AlIn2N3 (No. 36); DFT-LDA; calculated direct band gap: 0.985 eV
GeSiSn2 (No. 160); DFT-LDA; D(E) averaged from about 0.2 eV below to about 0.2 eV above EF: 0.181 states/eV per atom; average band velocity magnitude at EF: 4.773 10⁵ m/s
BiGeSbSe4 (No. 160), neutral point defect V_Se (next to 3 Ge and 3 Sb), 28-atom simulation cell; rev-vdW-DF2; calculated E_gap (HOMO-LUMO): 0.102 eV
Ga2AlP3 (P3m1), (11-20) surface, 7.8 Å film; HSE06@PBE; calculated bandgap energy: 2.0 eV
Au, (311)-cut slab, thickness ~12 Å, Co replacing the outermost Au atoms; DFT (PBEsol); magnetization M: 0.4 μ_B/atom
scheelite-type CaO4W(001) slab, t_film = 8.6 Å; HSE06@PBE; EA: 3.0 eV
Ca3BN3 (P4/mmm), (110) surface, 12.6 Å film; DFT (PBE); EA: 2.0 eV
MnO3Ti (No. 161); DFT (PBE); highest spin moment of any atom: 4.267 μB; vs measured: ordered moment = 3.9 μB (for Mn, at 2 K, by neutron diffraction)
cadmoselite (CdSe), (10-10) face, t_film = 14.9 Å; rSCAN; VBM depth below vacuum: 6.0 eV; vs measured: CdSe (P63mc): ionisation energy = 6.65 eV
As2Ni4Zr (No. 136); DFT (PBEsol); a: 6.991 Å; lattice parameter c: 3.711 Å
Mo3Se8W (No. 187), neutral point defect O_i, 36-atom supercell, referenced to the pure elements; r2SCAN+D3(BJ) (remark: doubtful: the cells may differ in a second way, such as a distortion that only some of them made, so their differences needn't come from the stated change); formation enthalpy: 0.3 eV
Ge2SeTe (No. 11), two-dimensional (2D) nanosheet, 1 ML; HSE06@PBE; calculated bandgap energy: 0.9 eV
CSn (No. 186), neutral point defect Sn_C (site 1 of 3), 36-atom host supercell, Sn-rich regime; rVV10 (remark: doubtful: it includes the strain energy of another functional's geometry); formation enthalpy: 5.5 eV
Li4MoO8V2W (No. 2); DFT (PBEsol); mean atomic volume: 9 Å³ per atom
SrCaTi2O6 (I-42m), neutral Li interstitial, 40-atom cell, from the pure elements; DFT (PBEsol); formation enthalpy: 0.8 eV
TiSiO4 (Cmmm), (100) surface, 12.6 Å film; DFT (PBE); VBM depth below vacuum: 7.6 eV
W3MoS8 (P-6m2); DFT (PBE); calculated maximum gap around the Fermi energy: 0.835 eV; calculated E_gap (HOMO-LUMO): 0.835 eV; vs measured: Mo0.25W0.75S2 (alloy, P63/mmc): optical gap = 1.9 eV (1 layer, reflectance contrast at room temperature)
breithauptite (NiSb) (P63/mmc), Ge substituting for Sb, 1 in 16; vdW-DF-cx; D(E) averaged from about 0.4 eV below to about 0.4 eV above EF: 0.524 states/eV per atom
Bi2Se3 (Pnma); PET-OMat-S (machine-learned potential); mean atomic volume: 30 Å³ per atom; vs measured: volume = 28.11 Å³/atom (diffraction)
As2Ga3In3P3Sb (No. 8); r2SCAN+D3(BJ) (remark: doubtful: it includes the strain energy of another functional's geometry); E_f: -0.3 eV per atom
Zn4GeSiO8 (I-4), neutral O interstitial, 42-atom cell; PBE+D3; calculated maximum gap around the Fermi energy: 1.877 eV; calculated E_gap (HOMO-LUMO): 1.877 eV
Ce2S2Te (No. 164), neutral point defect S_Te, 30-atom simulation cell; DFT (PBE); mean outward NN displacement Δr around the defect: -0.124 Å; max. displacement of host atoms: 0.126 Å
WZ InP(11-20) slab, t_film = 8.4 Å; PBEsol+D3(BJ); calculated direct band gap: 1.466 eV; vs measured: InP (P63mc): band gap = 1.42 eV (nanostructure, 300 K, photoluminescence)
Al6As3NP2 (No. 157); SCAN; mean atomic volume: 19 Å³ per atom
Cd3SSe2(010) slab (No. 44), t_film = 19.1 Å; Stillinger-Weber (force field); specific surface energy: 0.8 J/m^2
Be2CaGe2 (No. 129); DFT-LDA; mean atomic volume: 15 Å³ per atom; vs measured: volume = 16.03 Å³/atom (diffraction)
2H-MoTe2 (No. 194), two-dimensional (2D) nanosheet, 3-layer slab; rev-vdW-DF2; EA: 4.2 eV; vs measured: MoTe2 (P63/mmc): electron affinity = 4.14 eV (film, 5.6 nm, UPS valence edge combined with the Tauc gap)
AgLi2Sn(110) slab (No. 216), t_film = 7.0 Å; PET-OMAD-S (machine-learned potential); specific surface energy: 0.7 J/m^2
InPN2O (Cm); SevenNet-l3i5 (machine-learned potential); E_f: -0.5 eV per atom
monoclinic CsH2O4P (No. 11); AM05; mean atomic volume: 15 Å³ per atom; vs measured: volume = 14.67 Å³/atom (diffraction)
Al2As3In2P (No. 6), point defect Pb_In (next to 3 As and 1 P), dopant: Pb, 12.5%; MS2; calculated maximum gap around the Fermi energy: 0.591 eV; calculated E_gap (HOMO-LUMO): 0.000 eV
Co2NiSi6 (I4/mmm), (100) surface, 7.5 Å film; r2SCAN meta-GGA; D(E) averaged from about 0.2 eV below to about 0.2 eV above EF: 0.510 states/eV per atom